Simulation summary

Within PBE, Hg2SeTe in P-4m2 is found to have a volume of 33.7 Å³ per atom. Mg2SSe in P3m1 was studied in PBE, where its volume equals 24.9 Å³ per atom. Within r2SCAN, TiCrCSi in R3m is found to have a formation energy per atom of -0.33 eV per atom. InGa5N4As2 in Cm (uniaxial [010] strain of -1.5%) was studied in PBEsol, where its first-shell Ga bond distance (max.) equals 2.056 Å and its average transverse strain equals 0.437 %. Fe2CoPdNi4 in C2/m was studied in MACE-MPA-0 (machine-learned potential), where its arithmetic mean of the Voigt and Reuss shear moduli equals 94.92 GPa, its VRH Young's modulus equals 245.0 GPa, its ν_VRH equals 0.290, its longitudinal sound speed in the polycrystalline material equals 5.995 km/s, its transverse sound velocity vt of the polycrystalline aggregate equals 3.259 km/s and its Debye characteristic temperature from elastic data equals 474.3 K. Ga2AlN3 in P3m1 (+2.4% uniaxial strain along [11-20], other dimensions held) was studied in PET-MAD-S 1.6+D3(BJ) (machine-learned potential), where its energy difference ΔE with respect to the unstrained lattice equals 6.968 meV atom⁻¹ and its uniaxial tensile stress (negative in compression) equals 8.339 GPa. Within PBE0@PBE, LuGa2AlO6 in R3 is found to have a calculated bandgap of 5.82 eV. Within r²SCAN+D3(BJ)-ATM, t-tellurium (uniaxial [11-20] strain of +1.6%) is found to have a volume of 35.0 Å³ per atom. Experiment gives unstrained Te (P3121) a volume of 33.99 Å³/atom (diffraction). Within PBE0+D3(BJ), InGa5Sc2N8 in P-42m is found to have a calculated direct band gap of 3.967 eV. HgB2CSi in Pmn21 was studied in rev-vdW-DF2, where its formation energy per atom equals 0.47 eV per atom. Ag9CuIn2Sn4 in Cm was studied in PBEsol, where its electronic density of states near the Fermi level (within about 0.4 eV) equals 0.293 states/eV per atom. Within PBE+D3(BJ), Sc2F3Br3 in R3 is found to have a lowest zone-center optical phonon frequency (negative if imaginary) of 57.60 cm^-1, a mean clamped-ion dielectric constant of 3.304, a polarization-averaged long-wavelength refractive index of 1.818 and a refractive index difference ne − no of -0.301. zirconium nitride in P63/mmc was studied in RPBE, where its volume equals 12.3 Å³ per atom. Measurements on ZrN (Fm-3m) find a volume of 11.99 Å³/atom (diffraction). Within PET-OMAD-S (machine-learned potential), Ba2Zr2N3F3 in P4mm is found to have a volume of 16.4 Å³ per atom. B2 TiRu in Pm-3m was studied in PBE, where its bulk modulus K equals 218 GPa. Within LDA, Pt3PdGeSi3 in Pm (uniaxial [100] strain of +1%) is found to have a calculated bandgap of 0.00 eV.